Computed values

1. TaSbSe5 (Cmmm), at 20 GPa: DFT-PBE DOS within ~0.4 eV of EF 0.640 states/eV per atom
2. Nb3Ti4ZrN8 (R3m): DFT-PBEsol DOS within ~0.4 eV of EF 0.408 states/eV per atom
3. Fe7Cr5Y (Imm2): DFT-PBE (remark: doubtful) DOS within ~0.4 eV of EF 1.089 states/eV per atom, spin polarization around the Fermi energy -4.81 %, largest local spin magnetic moment μ_spin 1.846 Bohr magnetons
4. NbTa5N6 (Cm): RPBE DOS within ~0.4 eV of EF 0.113 states/eV per atom
5. D03 GaFe3, no spin: TPSS DOS within ~0.4 eV of EF 1.837 states/eV per atom
6. manganese disulfide (Fd-3m): DFT-r2SCAN (remark: doubtful: the average over energy may be far from the value at the Fermi level itself, and can even change the other way) DOS within ~0.4 eV of EF 0.168 states/eV per atom
7. YMn6Sn6 (P6/mmm), -1.2% uniaxial strain along [0001]: DFT-PBE DOS within ~0.4 eV of EF 0.583 states/eV per atom, spin polarization around the Fermi energy -16.44 %, largest local spin magnetic moment μ_spin 2.315 Bohr magnetons, energy relative to the unstrained structure 1.774 meV per atom, uniaxial normal stress (compression negative) -2.668 GPa; vs lab value: unstrained YMn6Sn6 (P6/mmm): ordered moment = 2.25 μB (for Mn, 2 K, neutron diffraction)
8. MnMoN (Fdd2): DFT-PBE DOS within ~0.4 eV of EF 0.737 states/eV per atom, spin polarization around the Fermi energy 23.24 %, largest local spin magnetic moment μ_spin 2.317 Bohr magnetons, total energy with respect to the I-4m2-ordered phase 34.26 meV per atom
9. Ta3Mo3C4 (P3m1): DFT-PBE DOS within ~0.4 eV of EF 0.475 states/eV per atom
10. Mo4Ti8CN3 (P-3m1), on the lattice of Zr8Mo4CN3: r2SCAN+D3(BJ)-ATM+SOC DOS within ~0.4 eV of EF 1.104 states/eV per atom
11. Mo3NbO8 (P2/m): DFT-r2SCAN DOS within ~0.4 eV of EF 0.250 states/eV per atom, spin polarization around the Fermi energy 84.86 %, largest local spin magnetic moment μ_spin 1.296 Bohr magnetons
12. Mo2Re2S7Se (P3m1): PBE+D3(BJ) DOS within ~0.4 eV of EF 0.455 states/eV per atom